DFT results

| crystal | symmetry | system | theory | remark | result | experimental value |
|---|---|---|---|---|---|---|
| InSb3S6 | - | nanosheet | PBEsol | doubtful | IP 5.58 eV | - |
| Ta4C5 | #87 | +1% biaxial strain in the (001) plane | PBE | - | lattice strain Δd/d0 of the (001) planes -0.440 % | - |
| Ca3SiO | Imma | - | PBEsol | doubtful: the gap is so narrow that the bands may be crossed or inverted | calculated smallest valence-to-conduction band gap at the same k-point 0.108 eV | band gap = 0.87 eV (powder, diffuse reflectance) |
| AsSbSTe2 | R3m | - | PBE0@PBE | - | calculated smallest valence-to-conduction band gap at the same k-point 0.982 eV | - |
| Ge2HfZrO6 | #107 | at 6 GPa | PBE | - | mean atomic volume 13.4 Å3/atom | - |
| ordered RuGe0.75Si0.25 | #146 | - | PET-MAD-S 1.6 (machine-learned potential) | - | E_form -0.35 eV per atom | - |
| Ga4Te2SeS | - | nanosheet, -2% uniaxial strain along a shortest lattice vector | PBEsol | doubtful | CBM depth below vacuum 3.92 eV | - |
| RhCo | P-6m2 | - | rSCAN | doubtful: it includes the strain energy of another functional's geometry | E_form 0.01 eV per atom | - |
| W5Mo2 | Fmmm | +2.25% biaxial strain in the (100) plane | EAM (force field) | - | mean atomic volume 16.3 Å3/atom | - |
| Ga4AlP5 | I-4 | - | PET-MAD-S 1.6+D3(BJ) (machine-learned potential) | - | polycrystalline shear modulus in the Voigt-Reuss-Hill approximation 49.56 GPa; E_VRH 123.7 GPa; C11 137.3 GPa; C12 47.93 GPa; C13 59.62 GPa; C33 126.4 GPa | - |
| La2TaNbO8 | #3 | - | r2SCAN | - | ⟨d⟩ from the La site to its 8 NNs 2.509 Å | - |
| TiSiC2 | #186 | -1% biaxial strain in the (0001) plane | HSE06 | - | calculated electronic band gap 1.72 eV | - |
| In2PAs | P-4m2 | +1% biaxial strain in the (100) plane | LDA | - | strain energy Es 1.872 meV/atom; mean in-plane stress (negative in compression) 1.153 GPa | - |
| Pd5B | #139 | +2.4% uniaxial strain along [110], other dimensions held | WC | - | density of electronic states g(E) within roughly 0.2 eV on either side of the Fermi level 0.724 states/eV per atom | - |
| W3Al | Pm-3n | on the lattice of V3Al | PBEsol | - | mean nearest-neighbour (NN) spacing 2.446 Å; ⟨d⟩ from the W site to its 14 NNs 2.761 Å | - |
| Ge5SiN8 | I-4 | +2.4% biaxial strain in the (001) plane | LDA | - | calculated electronic band gap 2.04 eV | - |
| Al6ScInN8 | R-3m | - | SevenNet-0+D3(BJ) (machine-learned potential) | - | E_form -1.22 eV per atom | - |
| BaAl2ZrO6 | #155 | - | RPBE | - | CBM effective mass 1.26 mₑ | - |
| calcite-type ScBO3 | #167 | - | PBE | - | mean atomic volume 10.2 Å3/atom | volume = 9.93 Å³/atom (diffraction) |
| GaAl3NSb3 | #8 | - | PBE | - | E_form -0.14 eV per atom | - |
| LuNi2Si2 | #139 | -1% biaxial strain in the (001) plane | PBEsol | - | lowest optical-branch frequency at the BZ center (negative for an imaginary mode) 142.7 1/cm | - |
| B3NPAs | #156 | - | PBEsol | - | mean atomic volume 10.4 Å3/atom | - |
| ordered NbAs0.25P0.75 | #5 | -1% uniaxial strain along [010] | PBE | - | longest Nb bond length in the first coordination shell 2.593 Å; mean strain normal to the load axis 0.257 % | - |
| vacancy-ordered double perovskite Rb2SnBr6 | #225 | at 1 GPa | HSE06@PBE | - | calculated electronic band gap 2.02 eV | - |
| Ni2AgIn3 | Cmmm | - | LDA | - | density of electronic states g(E) within roughly 0.2 eV on either side of the Fermi level 0.488 states/eV per atom | - |
| cubic Ba2BiTaO6 | #225 | +2% uniaxial strain along [001], other dimensions held | HSE06@PBE | - | calculated electronic band gap 3.85 eV | Ba2BiTaO6 (R-3): band gap = 3.2 eV (film, 40 nm, optical absorption) |
| ordered Ga0.5Al0.5P | #115 | - | PBE | without LO-TO splitting | highest phonon wavenumber at q = 0 (without LO–TO splitting) 423 1/cm | - |
| TiTaSi4 | #22 | +1.5% uniaxial strain along [100] | PBEsol | - | calculated electronic band gap 0.00 eV | - |
| ordered Mo5Ge1.5Si1.5 | #42 | -1.2% uniaxial strain along [100] | PBE | - | density of electronic states g(E) within roughly 0.4 eV on either side of the Fermi level 0.633 states/eV per atom; strain energy Es 2.056 meV/atom; uniaxial stress σ (positive in tension) -3.688 GPa | - |
| NiAsSe3 | #12 | - | rev-vdW-DF2 | - | a-axis length 6.567 Å; length of lattice vector b 11.06 Å; unit cell dimension c 6.123 Å; ρ 5.883 g/cm^3; mean nearest-neighbour (NN) spacing 2.441 Å; β (conventional cell) 109.9 ° | - |
| SiCO4 | #20 | - | HSE06 | - | calculated electronic band gap 8.54 eV | - |
| Sn3Si3N8 | R3 | - | HSE06@PBE | - | calculated electronic band gap 2.79 eV | - |